DFT results

spinel nickel germanate, +1.5% strain applied along the [110] axis by rigid-ion Morse (force field) -> energy relative to the unstrained cell 1.713 meV/atom, uniaxial stress, positive in tension 3.584 GPa
In$_{3}$NP$_{2}$ (P3m1), under biaxial strain of +0.8% in the (0001) plane by HSE06 hybrid DFT -> theoretical band gap 0.00 eV
SnIrHfLi (F$\bar{4}$3m) by DFT (PBEsol) -> lowest optical phonon at the zone centre (negative if imaginary) 150.7 cm⁻¹, mean electronic relative permittivity 15.95, long-wavelength refractive index (mean over directions) 3.994, birefringence (extraordinary less ordinary index) 0.000
PbSnBe$_{2}$PAs$_{3}$ (P1) by HSE06 hybrid DFT -> energy of formation -0.18 eV/atom
Ruddlesden-Popper ZrBa$_{2}$O$_{4}$ (I4/mmm), +1% strain applied along the [001] axis by DFT (PBEsol) -> median energy of the optical transitions 8.036 eV, energy relative to the unstrained cell 0.756 meV/atom, uniaxial stress, positive in tension 1.621 GPa
Sn$_{2}$Pt$_{4}$MgSr (R$\bar{3}$m) by DFT (PBEsol) -> energy of formation -0.67 eV/atom
Na$_{3}$Ba$_{3}$Sb$_{2}$Bi (P$\bar{6}$2m), under 3 GPa pressure by DFT-LDA -> theoretical smallest direct gap 0.500 eV
Ca2Ag2GaSn3 (Cm), at 0.5 GPa by DFT (PBEsol) -> bulk modulus 60 GPa
TaTiZr$_{4}$N$_{6}$ (Amm2), under biaxial strain of -1% in the (100) plane by PET-MAD-S 1.6 (machine-learned potential) -> volume 11.2 Å³/atom
C10H8I2N2Pt (C2/c), at 4 GPa by HSE06+D3(BJ) (remark: doubtful) -> mean electron mass 2.36 m_e
ZnCuHf (P$\bar{6}$2m) by r2SCAN meta-GGA -> density of states within about 0.2 eV of the Fermi level 0.555 states/eV per atom
VNbZr$_{2}$O$_{8}$F$_{2}$ (Cm) by HSE06 hybrid DFT -> lattice constant a 9.166 Å, lattice constant b 6.825 Å, lattice constant c 6.678 Å, density 4.146 g/cm³, mean distance to the nearest neighbour 1.842 Å, β of the conventional cell 109.3 °
Rn (Fm-3m) by DFT-LDA -> mean electron mass 0.36 m_e
Ru$_{3}$MnNb$_{2}$ (P4/mmm) by DFT (PBEsol) (remark: not the ground state) -> volume 14.8 Å³/atom
Sr2ZrPdO6 (Fm-3m) by DFT (PBEsol) (remark: doubtful: two programs disagree under PBEsol) -> hole mass (harmonic mean over directions) 1.991 m_e
Al$_{2}$Cu$_{2}$Ca$_{2}$Ba (R$\bar{3}$m) by DFT (PBEsol) -> theoretical band gap 0.00 eV
GeMg$_{4}$O$_{5}$ (I4/mmm), under 20 GPa pressure by DFT (PBEsol) (remark: doubtful) -> refractive index at 589 nm 2.034, extinction coefficient at 589 nm 0.479
BaNiGe2 (R-3m) by r2SCAN meta-GGA -> volume 22.0 Å³/atom
La2Pd4Al3Si (P-4m2), +0.8% biaxial strain in the (100) plane by rMS-RPBEl -> volume 19.5 Å³/atom
PdCuSbSeS (Cmc21) by SevenNet-0 (machine-learned potential) -> shear modulus (Hill average) 10.10 GPa, Young's modulus (Hill average) 28.82 GPa, Poisson's ratio (Hill average) 0.427, longitudinal speed of sound in a polycrystal 3.488 km/s, transverse speed of sound in a polycrystal 1.248 km/s, elastic Debye temperature 153.9 K
NbAlMo6 (P4/mmm), +4.5% biaxial strain in the (001) plane, other dimensions held by M11-L -> density of states within about 0.2 eV of the Fermi level 0.974 states/eV per atom
Sb$_{2}$S$_{3}$ (antimony sulfide) (P2$_{1}$/m) by r2SCANh -> theoretical band gap 1.48 eV; vs experimental value: Sb2S3 (stibnite, Pnma): band gap = 1.72 eV
A15 SnTa$_{3}$, under 4 GPa pressure by MACE-MPA-0 (machine-learned potential) -> volume 18.2 Å³/atom; vs experimental value: SnTa3 (Pm-3n) at ambient pressure: volume = 18.36 Å³/atom (diffraction)
Sn2Pb2SeTe3 (Cmmm), at 1 GPa by MS2 -> theoretical band gap 0.00 eV